DFT results

MACE-MPA-0 (machine-learned potential) gives Pt3TiSiGe (P-6m2, hexagonal) an elastic stiffness coefficient c11 of -307.0 GPa, an elastic stiffness coefficient c12 of 763.0 GPa, an elastic stiffness coefficient c13 of 145.5 GPa, an elastic stiffness coefficient c33 of 301.3 GPa and an elastic stiffness coefficient c44 of -8.72 GPa. DFT-r2SCAN gives Au6LaSi2 (P4/mmm, tetragonal) (+0.8% biaxial strain parallel to (001)) a strain along the (001) plane normal of -1.189 %. DFT-HSE06 gives In5Al3Pd2Ce (Cm, monoclinic) (-1.5% biaxial strain parallel to (100)) a calculated bandgap of 0.0 eV. r²SCAN+rVV10 gives SnTaHfTe6 (P3m1, trigonal) (ε_[11-20] = +3%, uniaxial) an electronic density of states near the Fermi level (within about 0.2 eV) of 0.430 states/eV per atom. AM05 gives InRu4Ti (F-43m, cubic) a calculated bandgap of 0.0 eV. DFT-r2SCAN gives Co3Fe (Pm-3m, cubic) an electronic density of states near the Fermi level (within about 0.2 eV) of 0.588 states/eV per atom, an avg. Fermi velocity v_F of 4.747 10⁵ m/s, a spin polarization ratio near the Fermi energy of -57.93 % and a highest spin magnetic moment among all atomic sites of 2.869 μ_B. DFT-HSE06 gives AlAg2 (Cmcm, orthorhombic) a heat of formation of -0.1 eV/atom. PET-OMat-S (machine-learned potential) predicts that ordered La2AgIn0.5Ga0.5 (R-3m, rhombohedral) has an elastic stiffness coefficient c44 of 11.67 GPa, a Voigt-Reuss-Hill Poisson ratio ν_VRH of 0.366, an aggregate compressional wave velocity V_P of 3.071 km s⁻¹, a transverse acoustic velocity v_T in polycrystalline form of 1.413 km s⁻¹ and a θ_D from elastic constants of 154.8 K. PET-MAD-S 1.6 (machine-learned potential) predicts that AuTa4C2Sb (P-6m2, hexagonal) (remark: without LO-TO splitting) has a highest optical phonon frequency at Γ of 602 cm⁻¹. DFT-PBEsol gives SnIn2F6 (Fm-3m, cubic) a reciprocal of the direction-averaged inverse hole effective mass of 1.927 mₑ, a VRH shear modulus G of 5.86 GPa, a Young's modulus (Voigt–Reuss–Hill average) of 15.98 GPa, an elastic stiffness coefficient c11 of 26.87 GPa and an elastic stiffness coefficient c12 of 15.82 GPa. DFT-HSE06 predicts that Pd2Ga (C2/m) has an electronic density of states near the Fermi level (within about 0.2 eV) of 0.235 states/eV per atom. HSE06+D3(BJ) gives ordered Hf0.6Ti0.4Se1.8Te0.2 (P3m1, trigonal) (ε_[11-20] = -1.5%, uniaxial) (remark: doubtful: the average over energy may be far from the value at the Fermi level itself, and can even change the other way) an electronic density of states near the Fermi level (within about 0.4 eV) of 0.155 states/eV per atom. MVS gives Sc4Ge2N (I4/mmm) a calculated bandgap of 0.0 eV. SevenNet-l3i5 (machine-learned potential) gives Sn4Cd2S3Te3 (P2/m) (remark: without LO-TO splitting) a highest optical phonon frequency at Γ of 222 cm⁻¹. SCAN gives Cu2Al3 (P-3m1) (+1.6% uniaxial strain along [1-100]) an electronic density of states near the Fermi level (within about 0.2 eV) of 0.244 states/eV per atom. PBEsol+SOC predicts that LuBr3 (P63/m) has a reciprocal of the direction-averaged inverse hole effective mass of 0.709 mₑ. SevenNet-l3i5 (machine-learned potential) gives Al4GaY2Si (Amm2, orthorhombic) (remark: doubtful: it relaxed to a cell whose proportions differ from the given one's by over 8%) a heat of formation of -0.5 eV/atom. DFT-HSE06 predicts that ZrSc2Ti3Sn3 (Amm2) has an electronic density of states near the Fermi level (within about 0.2 eV) of 0.755 states/eV per atom. r²SCAN-L predicts that Pd4AuIn (C2/m) has a calculated bandgap of 0.0 eV. MACE-MPA-0 (machine-learned potential) predicts that AgTi3 (Pm-3m, cubic) has a cell volume per atom of 17 Å³ per atom. Measurements on AgTi3 (P4/mmm) find a volume of 17.31 Å³/atom (diffraction). SevenNet-l3i5 (machine-learned potential) gives Rh2YP2 (P4/nmm, tetragonal) an elastic stiffness coefficient c44 of 26.62 GPa, a Voigt-Reuss-Hill Poisson ratio ν_VRH of 0.399, an aggregate compressional wave velocity V_P of 5.291 km s⁻¹, a transverse acoustic velocity v_T in polycrystalline form of 2.166 km s⁻¹ and a θ_D from elastic constants of 288.4 K. r²SCAN+rVV10 gives OsS2I12 (C2/m) (remark: doubtful: the gap is so narrow that the bands may be inverted) a reciprocal of the direction-averaged inverse hole effective mass of 1.043 mₑ. DFT-r2SCAN predicts that Al3K2 (I4/mmm, tetragonal) has a calculated density of 1.754 g/cc, an average nearest-neighbor distance of 2.983 Å, a length of lattice vector a of 6.306 Å, a lattice parameter c of 15.16 Å and a first-shell ⟨d⟩ at the Al site of 2.690 Å. rVV10 gives C3H12BN (R3m) a calculated density of 0.935 g/cc, an average nearest-neighbor distance of 1.148 Å, a length of lattice vector a of 8.809 Å, a lattice parameter c of 5.781 Å and an average distance from the B site to its 3 nearest neighbors of 1.221 Å. Experimentally, C3H12BN (R3m) has a = 9.079, c = 5.892 Å (single crystal, 150 K, single-crystal X-ray diffraction). PET-OMAD-S (machine-learned potential) gives Hg2GeSe4 (I-42m, tetragonal) a min. optical phonon freq. at Γ (imag. as negative) of 34.80 cm⁻¹. DFT-PBEsol predicts that Zr4Pt2NiPd (Pm) has an electronic density of states near the Fermi level (within about 0.2 eV) of 0.775 states/eV per atom. DFT (LDA) gives In3Ca (Pm-3m, cubic) a heat of formation of -0.4 eV/atom. HSE12s gives Bi2RuFeO6 (P4/mmm) (at 20 GPa) a calculated bandgap of 0.0 eV. DFT-PBEsol gives ordered Cd0.25Mg0.75S (Pmm2, orthorhombic) a cell volume per atom of 23 Å³ per atom. DFT-PBEsol predicts that ordered ZnSe0.125Te0.875 (R3m, rhombohedral) has a calculated bandgap of 0.7 eV. GFN1-xTB (tight binding) gives ordered In0.375Ga0.625P0.75As0.25 (R3m, rhombohedral) a cell volume per atom of 24 Å³ per atom. DFT-r2SCAN predicts that WTa2Hf3N6 (P3m1, trigonal) (ε_[11-20] = -3%, uniaxial) has a length of lattice vector a of 3.003 Å, a lattice parameter c of 16.91 Å, a calculated density of 14.95 g/cc, an average nearest-neighbor distance of 2.179 Å, a smallest first-neighbour distance of nitrogen of 2.146 Å and a longest N–neighbour distance in the first coordination sphere of 2.361 Å.